NaCd2InS4 (space group Fmm2); MVS; median optical transition energy E_med: 7.087 eV
AlRu2MoN4 (space group P3m1); MACE-MPA-0 (machine-learned potential); volume: 9.6 Å³ per atom
BaNb5O8 (space group P4/m), +0.75% biaxial strain in the (001) plane; r²SCAN+SOC; electronic density of states near the Fermi level (within about 0.4 eV): 0.167 states/eV per atom
MgAu2CoC (space group P4/mmm), keeping the MgRh2CoC lattice; LDA+SOC; electronic density of states near the Fermi level (within about 0.2 eV): 0.662 states/eV per atom; largest local spin magnetic moment μ_spin: 0.568 Bohr magnetons; magnitude of the largest atomic orbital magnetic moment: 0.035 Bohr magnetons
HgZn3S2Te2 (space group R3m); PET-MAD-S 1.6 (machine-learned potential); ΔH_f: -0.59 eV/atom
C6H6In2F2O4 (space group P-1); r²SCAN+D3(BJ)-ATM; volume: 10.8 Å³ per atom
SiC2N4 (space group Pn-3m), +1% (001) biaxial strain; PBEsol; conduction-band effective mass: 1.22 m0
RbTlIn2Cl4 (space group P2/m); LDA (remark: doubtful: it includes the strain energy of another functional's geometry); ΔH_f: -1.18 eV/atom
TiWPtSi3 (space group Amm2); PBEsol; crystallographic density D_x: 9.920 g cm⁻³; mean nearest-neighbor separation: 2.526 Å; cell parameter a: 3.262 Å; b: 4.075 Å; c lattice constant: 12.87 Å; average of the 14 shortest interatomic distances from the W site: 2.831 Å
Y3NiZn2Al3 (space group P-62m), +2% uniaxial strain along [0001], other dimensions held; HSE06; theoretical band gap: 0.00 eV
FePtNi4 (space group C2/m), +3.6% shear strain between [001] and [010]; r²SCAN; theoretical band gap: 0.00 eV
Ga3PBi2 (space group P4/mmm), keeping the In3PBi2 lattice; HSE06; theoretical band gap: 0.00 eV
Cu2ZnSnS4 (copper zinc tin sulfide) (space group I-4); r²SCAN; theoretical minimum direct band gap: 0.507 eV
CaC4O4 (calcium squarate) (space group I4_1/amd); r²SCAN; volume: 13.6 Å³ per atom
cubic rubidium cadmium trichloride; r²SCAN; ΔH_f: -1.73 eV/atom [expt.: RbCdCl3 (Pnma): formation enthalpy -856.3 kJ/mol, or -1.775 eV per atom (by solution calorimetry)]
WTi2IrO8 (space group Cmm2), under 15 GPa; PBEsol; volume: 10.1 Å³ per atom